Simulation summary

At the HSE06@PBE level, a (001)-oriented surface of tetragonal ZrGeO4 (zirconium germanate) (space group I41/a) (thickness t = 10.7 Å) shows a calculated band-gap energy of 5.55 eV.
According to PW91, the (110) zinc-blende Sn0.5Ge0.5 surface (film thickness: 8.8 Å, termination: H) has a conduction band minimum below the vacuum level of 4.06 eV.
At the WC level, monoclinic InPN2O (space group Cm) (remark: doubtful: it includes the strain energy of another functional's geometry) shows a ΔE_f of -0.54 eV atom⁻¹.
At the LDA level, a neutral Bi vacancy (site 2 of 2) in monoclinic Bi2TiMoO8 (space group C2) (supercell of 24 atoms) shows a calculated width of the largest electronic gap close to E_F of 2.241 eV and a calculated HOMO-LUMO energy gap ΔE_HL of 0.000 eV.
According to r2SCAN, a neutral C vacancy (next to 3 Ta and 3 Zr) in ZrTa2C3 (space group P-3m1) (24-atom cell) has an average DOS within approximately ±0.4 eV of the Fermi level of 0.291 states/eV per atom.
According to LDA, orthorhombic Ti2VCN2 (space group Immm) (remark: doubtful: it includes the strain energy of another functional's geometry) has a ΔE_f of -1.55 eV atom⁻¹.
At the PBE level, a freestanding sheet of FePTe3 shows a lattice parameter a of 6.691 Å and a height difference Δz between the highest and lowest atoms of 3.009 Å.
According to SCAN, a (010)-oriented surface of orthorhombic InSe (indium monoselenide) (space group Pnnm) (thickness t = 11.1 Å) has a calculated band-gap energy of 0.00 eV. In the lab, bulk InSe (γ, R3m) shows a band gap of 1.25 eV (single crystal, 298 K, PL peak energy, exfoliated multilayer flake about 20 nm thick, photoluminescence).
At the LDA level, the (11-20) surface of Ga2PAs (space group P3m1) (5.9 Å film) shows a VBM depth below vacuum of 5.56 eV.
At the PBEsol level, Li2PdGa (space group F-43m) shows a lattice parameter a of 6.007 Å, a mass density of 5.822 g/cc, a mean distance to the closest neighbouring atom of 2.601 Å and a shortest interatomic contact of 2.601 Å.
According to PBE, the (11-20) surface of ZrSiC2 (space group P63mc) (8.3 Å film) has a conduction band minimum below the vacuum level of 2.73 eV.
According to LDA, orthorhombic Li (lithium) (space group Cmcm) has a mean atomic volume of 18.6 Å3/atom. In experiments on Li (Im-3m), the volume is 21.61 Å³/atom (293 K, diffraction).